DFT results

Formula	Space group	Case	Theory	Remark	Atomic volume [A^3/atom]	experiment
monoclinic VNbO5	No. 8	-	PBE+U	-	13.5	-
tetragonal Al2YLaO6	No. 121	+1% (100) biaxial strain	PET-OMAD-S (machine-learned potential)	-	10.7	-
cubic ordered Zn0.5Cd0.5Al2O4	No. 216	-	MACE-MPA-0 (machine-learned potential)	-	10.3	-
orthorhombic ordered Zr0.25Ti0.75Si	No. 36	-3% (100) biaxial strain	PET-OMat-S (machine-learned potential)	-	15.2	-
RuCoPtSi6	Imm2	+0.75% biaxial strain in the (100) plane	DFT-PBEsol	-	14.4	-
tetragonal YCaPS	No. 123	-	DFT (r2SCAN)	-	23.0	-
Zr2GeSiO8	I-4	-	SevenNet-l3i5+D3(BJ) (machine-learned potential)	-	10.3	-
triclinic V4FeCuO12	No. 2	-	DFT (LDA)	-	11.9	-
monoclinic CoOsSb4	No. 10	+2% (001) biaxial strain	SevenNet-l3i5 (machine-learned potential)	-	21.6	-
tetragonal PdPtCo2	No. 99	-2.4% (110) biaxial strain	DFT-PBE	-	13.1	-
ScAlN2	R-3m	+2% biaxial strain in the (11-20) plane	PET-OMat-S (machine-learned potential)	-	10.3	-
monoclinic PtTaSe4	No. 10	-	PBE+D3(BJ)	-	21.7	-
cubic zinc selenide	-	-3% (001) biaxial strain	DFT-PBE	-	23.0	unstrained ZnSe (F-43m): volume = 22.55 Å³/atom (diffraction)
SrCaTi2O6	P4mm	-	MACE-MPA-0 (machine-learned potential)	-	12.2	-
trigonal ordered Mg0.5Zn0.5O	No. 156	ε_[1-100] = -1%, uniaxial	rigid-ion Morse (force field)	-	11.8	-
trigonal MoHfCN	No. 156	-	DFT-PBEsol	-	10.9	-
orthorhombic lutetium chromite (LuCrO3)	No. 62	at 6 gigapascals	PET-OMat-S+D3(BJ) (machine-learned potential)	not the ground state	10.4	-
hexagonal Bi3SnEu2	No. 194	-	PBE+U	-	34.5	-
Ga2PAs	P3m1	-	GFN1-xTB (tight binding)	-	23.2	-
orthorhombic ordered Pd2Ge0.5Si0.5	No. 59	at 2 gigapascals	DFT (r2SCAN)	-	14.4	-
Pb2TiRuO6	I4/m	-	DFT-PBE	-	12.5	-
CuHg4P3	P-6m2	at 1 GPa	DFT-PBEsol	-	20.0	-
hexagonal MoPtTe4	No. 187	-	rev-vdW-DF2	-	25.5	-
WTe2	Pnma	-	rVV10	-	27.1	-
Sn5GeSi4	Imm2	-	DFT (LDA)	-	26.5	-
trigonal Al2GaSrAs	No. 156	-	AM05	-	23.0	-
monoclinic ordered Zn0.5Hg0.5Se0.75Te0.25	No. 6	-	Stillinger-Weber (force field)	-	26.6	-
tetragonal ordered SnHf0.5Ti0.5O3	No. 107	-	MACE-MPA-0 (machine-learned potential)	-	14.5	-
AlBAs2	P-6m2	-	rev-vdW-DF2	-	23.8	-
B2 FeCo	No. 221	-	SevenNet-l3i5 (machine-learned potential)	-	11.5	volume = 11.66 Å³/atom (diffraction)
hexagonal PtCo4Ge	No. 187	-	MACE-MPA-0 (machine-learned potential)	-	12.5	-
tetragonal Zr3NbO8	No. 115	-	MACE-MPA-0 (machine-learned potential)	-	11.5	-